First-principles data

[GGA-PBE] CdMnO2 in R-3m, ε_biax = +1.5% in the (0001) plane (remark: not the ground state; doubtful): density of states within about 0.2 eV of the Fermi level = 0.147 states/eV per atom, spin polarisation near the Fermi level = 84.65 %
[GGA-PBEsol] ScAlO3 in R3c, ε_biax = +0.8% in the (0001) plane: lattice constant a = 5.107 Å, lattice constant c = 13.09 Å, density = 4.042 g/cm³, mean distance to the nearest neighbour = 1.922 Å, shortest distance from O to its first shell of neighbours = 1.886 Å, longest distance from O to its first shell of neighbours = 2.196 Å; vs measured: unstrained ScAlO3 (perovskite, Pnma): density = 4.28 g/cm³
[GGA-PBEsol] Y3GeN3O2 in Fmm2, +1.5% biaxial strain in the (001) plane (remark: doubtful): mean electron mass = 0.66 m_e
[GGA-PBE] CdZnW2O8 in P2: mean electron mass = 1.65 m_e
[GGA-PBEsol] Cd3Be3S5Te in P3m1: density = 4.417 g/cm³, mean distance to the nearest neighbour = 2.274 Å, lattice constant a = 3.791 Å, lattice constant c = 19.70 Å, mean distance from the Be site to its 4 nearest neighbours = 2.222 Å
[PBE+rVV10L] Ta3WC4 in R-3m: density of states within about 0.2 eV of the Fermi level = 0.339 states/eV per atom
[r²SCAN] Y3ScP4 in Pm-3m: density = 4.113 g/cm³, mean distance to the nearest neighbour = 2.801 Å, lattice constant a = 5.603 Å, mean distance from the Sc site to its 6 nearest neighbours = 2.801 Å
[GGA-PBEsol] Li2FeP2S6 in P312: net moment = 0.36 μB/atom
[SevenNet-l3i5 (machine-learned potential)] BiRuTi2O6 in R3 (remark: without LO-TO splitting): top optical phonon = 561 cm-1
[PBEsol+SOC] BaCu3O4 in Cmmm: calculated band gap = 0.00 eV
[RPBE] MnSnSe3 in R3, spins ferromagnetic (remark: doubtful: it includes the strain energy of another functional's geometry): energy of formation = -0.33 eV/atom
[MACE-MPA-0 (machine-learned potential)] ScBi2AlO6 in R3 (remark: doubtful: it relaxed to a cell whose proportions differ from the given one's by over 8%): shear modulus (Hill average) = 16.31 GPa, Young's modulus (Hill average) = 39.90 GPa, elastic constant C11 = 128.3 GPa, elastic constant C12 = 41.64 GPa, elastic constant C13 = 3.90 GPa, elastic constant C33 = 7.86 GPa
[GGA-PBEsol] BaPd2As2 in P4/mmm: volume = 21.2 Å³/atom
[GGA-PBEsol] V5B2Si in I4/mcm, uniaxial strain ε = +2% along [110]: density of states within about 0.4 eV of the Fermi level = 0.490 states/eV per atom, energy relative to the unstrained cell = 5.491 meV/atom, uniaxial stress, positive in tension = 7.989 GPa
[PW91] WGa3 in I4/mmm: density of states within about 0.2 eV of the Fermi level = 0.746 states/eV per atom, mean Fermi velocity = 3.434 10⁵ m/s
[PET-OMat-S+D3(BJ) (machine-learned potential)] ordered In0.5Ga0.5P in P3m1, uniaxial strain ε = -1.6% along [0001]: volume = 22.6 Å³/atom
[CHGNet 0.3.0 (machine-learned potential)] MgZn2O3 in P3m1, ε_biax = -2% in the (0001) plane (remark: without LO-TO splitting): top optical phonon = 572 cm-1
[HSE] GaSe in P63/mmc, NiAs-type input structure: calculated band gap = 0.00 eV; vs measured: GaSe (hexagonal layered): band gap = 2.03 eV (direct)
[WC] zinc-blende CdTe in F-43m, on the lattice of HgTe: calculated smallest direct gap = 0.584 eV; vs measured: unstrained CdTe (F-43m): band gap = 1.5 eV (bulk)
[GGA-PBEsol] fluorite-type SnO2 in Fm-3m (remark: doubtful): volume = 11.0 Å³/atom; vs measured: SnO2 (P42/mnm): volume = 11.97 Å³/atom (diffraction)
[PBE+D3(BJ)] BiTaSe4 in Cm, ε_biax = +2% in the (100) plane: density of states within about 0.2 eV of the Fermi level = 0.339 states/eV per atom, energy relative to the unstrained cell = 6.731 meV/atom, mean in-plane stress, positive in tension = 2.213 GPa
[rev-vdW-DF2] HgTlTe in Pnma (remark: doubtful: it includes the strain energy of another functional's geometry): energy of formation = -0.12 eV/atom
[rev-vdW-DF2] NiPS3 in C2/m, +3.6% shear strain between [010] and [001]: largest spin moment on one atom = 1.036 μB, energy relative to the unstrained cell = 0.929 meV/atom, shear stress = 0.450 GPa; vs measured: unstrained NiPS3 (monoclinic layered honeycomb, C2/m): ordered moment = 1.05 μB (for Ni, quoted from earlier experiment)
[GGA-PBEsol] InAl3P2As2 in P3m1: mean electron mass = 0.33 m_e